Compound	Symmetry	System	Functional	Remark	Result	measured
monoclinic ordered Sb2S0.5Te2.5	Pm, #6	-	r2SCAN+D3(BJ)	-	cell parameter a 7.315 Å; b-axis length 4.225 Å; c 10.54 Å	-
Cu2MgSe2	-	(11-20) slab, ca. 8 Å thick, in the ordered crystal's own setting, outermost Se sites occupied by S	DFT-LDA	-	conduction band minimum below the vacuum level 4.31 eV	-
orthorhombic GeNi	-	-	vdW-DF-cx	-	average DOS within approximately ±0.4 eV of the Fermi level 0.328 states/eV per atom	-
tetragonal Al4CuTi	I4/mmm, #139	substitutional W impurity at the Ti site (W_Ti), sublattice concentration 1/4	HSEsol	-	average DOS within approximately ±0.4 eV of the Fermi level 0.445 states/eV per atom	-
triclinic ordered Ta1.5Nb0.5O5	P1, #1	neutral O vacancy (V_O) (site 8 of 10), 28-atom supercell, referenced to the pure elements	LAK	doubtful: it includes the strain energy of another functional's geometry	E_form 6.57 eV	-
monoclinic Cd3S2SeTe3Zn3	Cm, #8	-	HSE06 hybrid DFT	-	ΔEf -0.68 eV per atom	-
tetragonal Pd3Pt	I4/mmm, #139	-	r2SCAN-L	-	calculated electronic band gap 0.00 eV	-
monoclinic AsBr2IZn3	Pm, #6	neutral I-on-Br antisite (I_Br) (2-fold site), 28-atom supercell, referenced to the pure elements	SevenNet-l3i5 (machine-learned potential)	-	E_form 0.42 eV	-
tetragonal Ca3Ga2O6	I4/mmm, #139	(101) slab, 11.1 Å thick layer	HSE06 hybrid DFT	-	calculated electronic band gap 3.37 eV	-
tetragonal GeHfO4	P-42_1m, #113	(100) slab, 11.6 Å thick layer	WC	doubtful: it includes the strain energy of another functional's geometry	surface energy σ 1.20 J/m²	-
monoclinic CGe6Si2Sn	Cm, #8	-	r2SCAN+SOC	doubtful: it includes the strain energy of another functional's geometry	excess enthalpy over a mechanical mixture of Cm SnSi8C and Cm SnGe8C 9.000 meV per atom	-
Nb10MoWSn4	I-42m	-	PET-OMAD-S (machine-learned potential)	-	polycrystalline transverse sound velocity 2.507 km s⁻¹; elastic Debye temperature θD 320.5 K	-
tetragonal Al3Ni2Pd	P4/mmm, #123	(101) slab, 5.5 Å thick layer	optB86b-vdW	doubtful: it includes the strain energy of another functional's geometry	surface energy σ 2.14 J/m²	-
As3Fe2Ti4	-	(010) slab, ~11 Å slab cut parallel to {10-10} of the hexagonal parent structure, with Zr occupying the outermost Ti sites	DFT (PBEsol)	-	average DOS within approximately ±0.2 eV of the Fermi level 0.868 states/eV per atom; spin polarization P close to the Fermi level -24.91 %; largest single-site spin moment (m_max) 2.152 Bohr magnetons	-
PSi	-	neutral Si vacancy (V_Si) in a sheet, P-rich limit, 64-atom supercell	r2SCAN meta-GGA	-	E_form 3.04 eV	-
hexagonal CaMg3	P6_3/mmc, #194	(10-11) slab, 11.8 Å thick layer	r2SCAN+D4	-	average DOS within approximately ±0.2 eV of the Fermi level 0.616 states/eV per atom	-
Mo2S2SeTe	-	substitutional Br impurity at the Se site (Br_Se) in a sheet, sublattice concentration 1/6	DFT-LDA	doubtful: the moment doesn't fit the electron count, so bands are partly filled on this k-mesh	net spin magnetisation per cell 0.788 Bohr magnetons; largest single-site spin moment (m_max) 0.293 Bohr magnetons	-
cubic Co2FeGe	Pm-3m, #221	-	DFT-LDA	doubtful: it includes the strain energy of another functional's geometry	ΔEf -0.05 eV per atom	Co2FeGe (Fm-3m): formation enthalpy = -46 kJ/mol (give or take 0.022, at 298 K, by direct synthesis calorimetry)
L12 MnNi3	Pm-3m	Re substituting for Ni, 1 in 24	DFT (PBEsol)	doubtful	ΔE_sub 0.27 eV	-
tetragonal Al7Cu	P4/mmm, #123	-	SG4	doubtful	average DOS within approximately ±0.4 eV of the Fermi level 0.353 states/eV per atom	-
tetragonal Al2Au2Sr	I4/mmm, #139	(100) slab, 4.3 Å thick layer	HSE06 hybrid DFT	-	electron work function 3.50 eV	-
FeGa3	P42/mnm	Ir substituting for Fe, 1 in 8	r2SCAN meta-GGA	doubtful	cell parameter a 6.229 Å; c 6.535 Å; mean distance between the dopant and its 9 nearest neighbours 2.545 Å; relative change in volume per atom 2.042 %	-
Hf3ZrO8	I-42m	Nb substituting for Hf (site 2 of 2), 1 in 12	DFT-LDA	-	net spin magnetisation per cell 0.998 Bohr magnetons; largest single-site spin moment (m_max) 0.691 Bohr magnetons	-
monoclinic MnNi2RhSe8	C2/m, #12	-	rVV10	not the ground state	net magnetic moment μ 0.22 μB per atom	-